{"formula": "InB7N8", "sg": "Cmm2", "case": "at 8 GPa", "xc": "rev-vdW-DF2", "conduction-band effective mass [mₑ]": 0.74}
{"formula": "fluorite-type F2Hg", "xc": "r2SCAN", "lowest optical phonon frequency at Γ (imaginary shown as negative) [cm^-1]": 191.6, "average high-frequency dielectric constant": 3.398, "directionally averaged long-wavelength refractive index": 1.843, "double refraction (n_e − n_o)": 0.000}
{"formula": "monoclinic Si4TiV", "sg": "P2_1/m", "xc": "PBEsol", "calculated band-gap energy [eV]": 0.0}
{"formula": "B1 OZn", "case": "+1.6% (001) biaxial strain, out-of-plane dimension fixed", "lab value": "unstrained OZn (P63mc): band gap = 3.37 eV (powder, 10 K, photoluminescence)", "xc": "PBEsol", "calculated band-gap energy [eV]": 0.6}
{"formula": "Al4C2Si", "sg": "R3m", "xc": "PET-MAD-S 1.6 (machine-learned potential)", "remark": "doubtful: it relaxed to a cell whose proportions differ from the given one's by over 8%", "lowest optical phonon frequency at Γ (imaginary shown as negative) [cm^-1]": 108.1}
{"formula": "TiTaNbAl9", "sg": "Fmm2", "xc": "PBEsol", "remark": "doubtful: it includes the strain energy of another functional's geometry", "E_f [eV/atom]": -0.4}
{"formula": "BaSrTi2O6", "sg": "Pmm2", "case": "+2.25% uniaxial strain along [100], other dimensions held", "xc": "CHGNet 0.3.0 (machine-learned potential)", "strain energy [meV per atom]": 4.864, "σ (uniaxial, tension positive) [GPa]": 5.166}
{"formula": "CdSnO3", "sg": "R32", "case": "-1.5% biaxial strain in the (0001) plane", "xc": "PBE+D3(BJ)", "remark": "doubtful: the gap is so narrow that the bands may be inverted", "conduction-band effective mass [mₑ]": 0.13}
{"formula": "monoclinic GaIn2Sb3", "sg": "Pm", "case": "uniaxial strain ∥ [001]: +1.5%", "xc": "PBE", "volume per atom [A^3/atom]": 35}
{"formula": "orthorhombic B2CaLi4O6", "sg": "Pnnm", "case": "-1.5% isotropic strain within the (100) plane", "xc": "PBE", "conduction-band effective mass [mₑ]": 0.62}
{"formula": "cubic ordered Sn0.125Si0.875", "sg": "P-43m", "case": "+1% isotropic strain within the (001) plane", "xc": "revPBE", "lowest optical phonon frequency at Γ (imaginary shown as negative) [cm^-1]": 101.8}
{"formula": "2H-Si0.5Ge0.5", "case": "uniaxial strain ∥ [1-100]: -2%", "xc": "HSE06@PBE", "calculated minimum direct energy gap [eV]": 1.006}